First-principles data

According to HSE06+SOC, holes in MgHg3Te4 (space group P-43m) has a maximum PF/τ at 300 K of 5.4 ×10¹⁰ W/(m K² s), a maximum PF/τ at 600 K of 15 ×10¹⁰ W/(m K² s) and a maximum PF/τ at 900 K of 30 ×10¹⁰ W/(m K² s).

At the HSE level, Zn2PO4F (space group C2/c) shows an electronic contribution to the dielectric constant of 2.84, an optical refractive index of 1.68, a birefringence magnitude of 0.021, a reflectance R (hν < Eg) of 0.065 and an αe of 7.95 Å³ per formula unit.

At the r²SCAN level, BaB2S6 (space group Cmce) shows a calculated band gap of 2.75 eV.

At the r²SCAN level, LiScGeO4 (space group Pnma) shows a max. polar LO freq. of 868 cm⁻¹.

At the HSE06+SOC level, SnCuLa (space group P6_3/mmc) shows an intrinsic charge-carrier density (ni, 300 K) of 5e+20 cm⁻³, an intrinsic charge-carrier density (ni, 600 K) of 5.4e+20 cm⁻³ and an intrinsic charge-carrier density (ni, 900 K) of 6.1e+20 cm⁻³.

According to r²SCAN+SOC, electrons in SnCdSbAs (space group I2_12_12_1) (remark: The undoped crystal's own electrons and holes change the coefficient by 10 μV/K or more up to 10¹⁸ per cm³ at 300 K, up to 10¹⁹ at 600 K and up to 10¹⁹ at 900 K, and the second set's often at heavier doping and lower temperature too. Those values hang on the gap, and on giving electrons and holes the same relaxation time. r2SCAN usually makes a gap too narrow. HSE06 gives these bands a gap of 0.01 eV) has a max. power factor/τ (Seebeck magnitude ≥ 100 μV/K, T = 600 K) of 12 ×10¹⁰ W/(m K² s).

At the r²SCAN+rVV10 level, rock-salt PbTe (space group Fm-3m) shows an average linear TEC at T = 100 K of 18.5 ppm/K, an average linear TEC at T = 200 K of 19.7 ppm/K, an average linear TEC at T = 300 K of 20.0 ppm/K, an average linear TEC at T = 400 K of 20.0 ppm/K, an average linear TEC at T = 500 K of 20.0 ppm/K and an average linear TEC at T = 700 K of 20.0 ppm/K. Measurements on it find a linear thermal expansion coefficient of 19.8 10⁻⁶/K (300 K).

At the r²SCAN level, WO5Se (space group Cc) shows an electronic contribution to the dielectric constant of 4.42, an ε_ion of 25.4, an optical refractive index of 2.10, a birefringence magnitude of 0.330, a reflectance R (hν < Eg) of 0.126 and an αe of 12.4 Å³ per formula unit.

At the r²SCAN+U+SOC level, holes in Mg2Mo3O8 (space group P63mc) (remark: The holes are so heavy that they may hop rather than move in bands, which the calculation assumes) shows a maximum PF/τ at 300 K of 6.7 ×10¹⁰ W/(m K² s), a maximum PF/τ at 600 K of 5.2 ×10¹⁰ W/(m K² s) and a maximum PF/τ at 900 K of 4.1 ×10¹⁰ W/(m K² s).

At the r²SCAN level, Ga3Co (space group P4_2/mnm) (temperature: 600 K) (remark: metallic, and in good metals electrons carry most of the heat; by r2SCAN, their part is 10 W/(m K) at 300 K; the lattice part leaves out scattering by electrons, so may be too high) shows a κL,a of 1.3 W/m-K, a lattice contribution to the b-axis thermal conductivity of 1.3 W/m-K and a lattice thermal conductivity κl in the c direction of 0.87 W/m-K.

According to r²SCAN, Ca3TeO6 (space group P21/c) has a 1D u_rms(Ca) at 298 K of 0.082 Å, a 1D u_rms(Te) at 298 K of 0.055 Å and a 1D u_rms(O) at 298 K of 0.090 Å.

At the r²SCAN+U and HSE06 level, CaMo2O4 (space group Pmmn) shows a vibrational frequency with the highest IR intensity of 437 cm⁻¹, an intensity of the strongest IR band of 1105 km/mol, a combined IR intensity of all vibrational modes of 4518 km/mol and a max. polar LO freq. of 625 cm⁻¹.